First-principles data

Cd$_{6}$Se$_{5}$Te (space group R3), substitutional Cu impurity at the Cd site (site 3 of 4), 1 in 12 by DFT-LDA → theoretical widest gap near the Fermi level 0.298 eV, theoretical gap between filled and empty levels 0.000 eV
CdZn6O7 (space group C2/m) by r²SCAN → theoretical widest gap near the Fermi level 0.999 eV, theoretical gap between filled and empty levels 0.999 eV
indium aluminum arsenide InAl$_{2}$As$_{3}$ (space group P3m1), neutral Li at an interstitial site, 24-atom cell by DFT-LDA → theoretical widest gap near the Fermi level 0.930 eV, theoretical gap between filled and empty levels 0.000 eV
titanium tin sulfide TiSnS$_{4}$ (space group I$\bar{4}$), neutral Ti-on-Sn antisite defect, 30-atom cell by HSE → theoretical widest gap near the Fermi level 2.128 eV, theoretical gap between filled and empty levels 2.128 eV
ordered Ge$_{0.625}$Si$_{0.375}$ (space group P3m1), neutral Si monovacancy (site 3 of 3), 32-atom cell by GFN1-xTB (tight binding) → theoretical widest gap near the Fermi level 0.245 eV, theoretical gap between filled and empty levels 0.000 eV
ordered MoS$_{0.25}$Se$_{1.75}$ (space group P3m1) by HSE → theoretical widest gap near the Fermi level 1.069 eV, theoretical gap between filled and empty levels 1.069 eV
WSSe (space group P$\bar{6}$m2) by B3LYP → theoretical widest gap near the Fermi level 1.920 eV, theoretical gap between filled and empty levels 1.920 eV [observed: WSSe (P3m1): optical gap = 1.84 eV (film, 1 layer, photoluminescence band centre)]
indium gallium selenide In$_{2}$GaSe$_{3}$ (space group P1), substitutional Ge impurity at the Ga site (site 2 of 2), 1 in 6 by r2SCAN+D3(BJ) → theoretical widest gap near the Fermi level 0.596 eV, theoretical gap between filled and empty levels 0.000 eV
ordered PbHf$_{0.5}$Ti$_{0.5}$O$_{3}$ (space group P4mm), neutral O monovacancy (next to 1 Ti), 40-atom cell by HSE → theoretical widest gap near the Fermi level 1.948 eV, theoretical gap between filled and empty levels 1.128 eV
ordered Cd$_{0.5}$Zn$_{0.5}$S$_{0.75}$Se$_{0.25}$ (space group Pmm2) by HSE06@PBE → theoretical widest gap near the Fermi level 2.243 eV, theoretical gap between filled and empty levels 2.243 eV
H$_{4}$CoO$_{2}$Cl$_{2}$ (space group C2/m), substitutional Te impurity at the Cl site, 25% Te by HSE (remark: doubtful) → theoretical widest gap near the Fermi level 1.347 eV
ordered W$_{0.5}$Mo$_{0.5}$Se$_{1.5}$Te$_{0.5}$ (space group P3m1) by HSE06@PBE → theoretical widest gap near the Fermi level 1.032 eV, theoretical gap between filled and empty levels 1.032 eV